Simulation summary

La$_{2}$InAl (P4/mmm) was studied in r2SCAN, where its volume per atom equals 29 Å³ per atom.
TiRuCoGa (F$\bar{4}$3m) (under 4 GPa pressure) was studied in LDA, where its volume per atom equals 12 Å³ per atom.
Within PBEsol, TiRuTe (F-43m) is found to have a volume per atom of 19 Å³ per atom.
B$_{2}$NP (P3m1) (+1.5% (11$\bar{2}$0) biaxial strain) was studied in WC, where its volume per atom equals 9 Å³ per atom.
In the lab, LaVO4 (P21/c) shows a volume of 13.91 Å³/atom (diffraction). Within PBEsol, tetragonal LaVO4 (I41/amd) is found to have a volume per atom of 15 Å³ per atom.
ZrTi$_{2}$CuCd$_{2}$ (I4/mmm) was studied in HISS (remark: doubtful: it relaxed to a cell whose proportions differ from the given one's by over 8%), where its volume per atom equals 19 Å³ per atom.
Within r²SCAN+SOC, Ti$_{2}$AuC (P6$_{3}$/mmc) is found to have a volume per atom of 14 Å³ per atom.
WMoRh$_{2}$ (Pmm2) was studied in TM, where its volume per atom equals 15 Å³ per atom.
NaCu$_{2}$PSe$_{4}$ (I$\bar{4}$2m) was studied in r2SCAN, where its volume per atom equals 22 Å³ per atom.
CSi$_{2}$ (C2/m) was studied in GFN1-xTB (tight binding), where its volume per atom equals 14 Å³ per atom.
Within r2SCAN, InSnSb (P3m1) is found to have a volume per atom of 30 Å³ per atom.
Within r2SCAN, SrCaZnS$_{3}$ (C2/c) is found to have a volume per atom of 23 Å³ per atom.
Within r2SCAN, Ta$_{4}$TiW$_{5}$ (P4/mmm) is found to have a volume per atom of 17 Å³ per atom.
When Li2ZrF6 (P-31m) is measured, the volume is 11.12 Å³/atom (diffraction). Li2ZrF6 (P-31m) was studied in SCAN, where its volume per atom equals 11 Å³ per atom.
Within PET-OMat-S (machine-learned potential), ZnCu2Cl4 (I-42m) (at 16 GPa) is found to have a volume per atom of 17 Å³ per atom.
Within PET-OMAD-S (machine-learned potential), InAl$_{4}$SbAs$_{4}$ (Imm2) (under 6 GPa pressure) is found to have a volume per atom of 23 Å³ per atom.
TaVPt$_{6}$ (Cmmm) (+0.8% (001) biaxial strain) was studied in PBEsol, where its volume per atom equals 15 Å³ per atom.
InAl2PAs2 (P3m1) was studied in r2SCAN, where its volume per atom equals 24 Å³ per atom.
Within r2SCAN, Cd$_{4}$SnTe$_{5}$ (Immm) is found to have a volume per atom of 29 Å³ per atom.
In the lab, unstrained As2Se3 (C2/m) shows a volume of 23.13 Å³/atom (diffraction). Within rVV10, As$_{2}$Se$_{3}$ (C2/m) ([100] axis strained uniaxially by -3%) is found to have a volume per atom of 25 Å³ per atom.
ReWSe$_{3}$Te (P3m1) was studied in optB88-vdW, where its volume per atom equals 22 Å³ per atom.
Sr$_{9}$PN$_{5}$ (Cm) was studied in r2SCAN, where its volume per atom equals 23 Å³ per atom.
Within r2SCAN, Fe$_{5}$Sn (Cmmm) is found to have a volume per atom of 13 Å³ per atom.
Within SevenNet-0 (machine-learned potential), Mg$_{2}$Zn$_{3}$S$_{4}$Te (R3m) (+1.5% (0001) biaxial strain) is found to have a volume per atom of 24 Å³ per atom.
Within PET-OMat-S (machine-learned potential), Ir$_{6}$Zn$_{3}$Zr$_{2}$Al (Immm) is found to have a volume per atom of 15 Å³ per atom.
Mg$_{3}$V$_{2}$O$_{8}$ (Cmce) was studied in r2SCAN, where its volume per atom equals 11 Å³ per atom.
When Au3Cu (Pm-3m) is measured, the volume is 15.76 Å³/atom (diffraction). Au$_{3}$Cu (Pmm2) was studied in r²SCAN+rVV10+SOC, where its volume per atom equals 16 Å³ per atom.
Mg$_{5}$SeS$_{2}$Te$_{2}$ (Imm2) was studied in PBEsol+D3(BJ), where its volume per atom equals 27 Å³ per atom.
Within MACE-MPA-0 (machine-learned potential), YTi2 (R-3m) is found to have a volume per atom of 21 Å³ per atom.
Cs$_{3}$Au$_{2}$Br (P4/mmm) was studied in r2SCAN, where its volume per atom equals 40 Å³ per atom.
Within LDA, K2CaCd2Te4 (C2/m) is found to have a volume per atom of 32 Å³ per atom.
When unstrained BaZrO3 (Pm-3m) is measured, the volume is 14.73 Å³/atom (diffraction). BaZrO$_{3}$ (I4/mcm) (-1.5% (001) biaxial strain) was studied in r²SCAN-L, where its volume per atom equals 15 Å³ per atom.